Simulation summary

We ran DFT-r2SCAN on MgHg2STe2 [P3m1] (remark: doubtful: two programs disagree under PBEsol) and found that its lattice thermal conductivity parallel to c (300 K) is 0.434 W/(m K).
When MgCdSi2P4 [I-4] (ε_biax = +1.2% in the (001) plane) is calculated with DFT-r2SCAN, the calculated E_g (direct) is 1.617 eV.
When In3AlAs4 [P3m1] (ε_biax = +0.75% in the (0001) plane) is calculated with DFT (LDA), the atomic volume is 26 Å3/atom.
When NaBaAgGeSe4 [I-4] is calculated with DFT-HSE06, the calculated E_g (direct) is 2.031 eV and the harmonic mean of the directional hole effective masses is 0.874 m₀.
When PdNi2Ge4 [R-3m] (ε_biax = +4.5% in the (0001) plane) is calculated with DFT-r2SCAN, the density of electronic states g(E) within roughly 0.2 eV on either side of the Fermi level is 0.350 states/eV per atom, the E_strain is 46.13 meV atom⁻¹ and the mean in-plane stress (negative in compression) is 9.924 GPa.
We ran PET-OMAD-S (machine-learned potential) on Sn5SSe3Te [R3m] and found that its atomic volume is 27 Å3/atom.
We ran HSEsol+SOC on Ti2Pd2NiCuZn2 [P-4m2] and found that its density of electronic states g(E) within roughly 0.2 eV on either side of the Fermi level is 0.563 states/eV per atom.
We ran r²SCAN+rVV10 on CoPtW2P4 [P-3m1] and found that its density of electronic states g(E) within roughly 0.2 eV on either side of the Fermi level is 0.292 states/eV per atom.
We ran DFT-HSE06 on WAlO4 [C2/m] and found that its a-axis length is 9.096 Å, its b lattice parameter is 5.707 Å, its c lattice constant is 4.553 Å, its density ρ is 7.730 g/cc, its average distance from each atom to its closest neighbor is 1.897 Å and its conventional unit-cell parameter β is 92.38 °. In the lab, it shows a = 9.069, b = 5.705, c = 4.541 Å (X-ray diffraction, on the paper's own axes) and a density of 7.69 g/cm³ (single crystal).
We ran PET-OMAD-S (machine-learned potential) on BAl3P3As [Pmm2] and found that its heat of formation is -0.3 eV per atom.
When Sc2MoAl3 [R-3m] is calculated with PET-OMAD-S (machine-learned potential), the G_Hill is 51.62 GPa, the isotropic Young's modulus in the Voigt–Reuss–Hill (VRH) scheme is 131.4 GPa, the elastic modulus C11 is 156.7 GPa, the elastic modulus C12 is 56.97 GPa, the elastic modulus C13 is 63.40 GPa and the elastic modulus C33 is 191.4 GPa.
When CrCuTe4 [P2/m] (+3% biaxial strain in the (100) plane, other dimensions held) is calculated with MACE-MPA-0 (machine-learned potential) (remark: without LO-TO splitting), the top zone-centre optical mode is 193 cm⁻¹.